cubic Ti-Mg compound TiMg (Pm-3m) by MACE-MPA-0 (machine-learned potential) (remark: without LO-TO splitting) → highest phonon wavenumber at q = 0 (without LO–TO splitting) 295 1/cm
cubic fluorite tin dioxide by PET-MAD-S 1.6 (machine-learned potential) (remark: without LO-TO splitting) → highest phonon wavenumber at q = 0 (without LO–TO splitting) 546 1/cm [expt.: SnO2 (rutile, P42/mnm): highest zone-centre phonon 776 cm⁻¹ (B2g Raman)]
trigonal TaSi3C2Ge2 (P3m1) by r2SCAN meta-GGA (remark: without LO-TO splitting) → highest phonon wavenumber at q = 0 (without LO–TO splitting) 764 1/cm
WMoO6 (P4/nmm) by DFT (PBE) (remark: without LO-TO splitting) → highest phonon wavenumber at q = 0 (without LO–TO splitting) 1019 1/cm
marcasite-type ruthenium diantimonide, ε_biax = +1.5% in the (100) plane by r2SCAN meta-GGA (remark: without LO-TO splitting) → highest phonon wavenumber at q = 0 (without LO–TO splitting) 237 1/cm
cubic gallium nitride (GaN) (Fm-3m), cell parameters taken from AlN by WC (remark: without LO-TO splitting) → highest phonon wavenumber at q = 0 (without LO–TO splitting) 402 1/cm [expt.: unstrained GaN (F-43m): highest zone-centre phonon 552 cm⁻¹]
orthorhombic Al2B2N3As (Pmm2) by rVV10 (remark: without LO-TO splitting) → highest phonon wavenumber at q = 0 (without LO–TO splitting) 1105 1/cm
orthorhombic ZnSnPSb (Pmm2) by MACE-MPA-0 (machine-learned potential) (remark: without LO-TO splitting) → highest phonon wavenumber at q = 0 (without LO–TO splitting) 285 1/cm
tetragonal barium zirconium tin oxide (Ba2ZrSnO6) (P4/mmm) by DFT (PBE) (remark: without LO-TO splitting) → highest phonon wavenumber at q = 0 (without LO–TO splitting) 662 1/cm
TiBiAl2O6 (R3) by CHGNet 0.3.0 (machine-learned potential) (remark: without LO-TO splitting) → highest phonon wavenumber at q = 0 (without LO–TO splitting) 613 1/cm
tetragonal aluminum tantalate (AlTaO4) (I-4m2), ε_biax = -1% in the (001) plane by DFT (PBE) (remark: without LO-TO splitting) → highest phonon wavenumber at q = 0 (without LO–TO splitting) 739 1/cm
orthorhombic barium hydride by DFT (PBEsol) (remark: without LO-TO splitting) → highest phonon wavenumber at q = 0 (without LO–TO splitting) 966 1/cm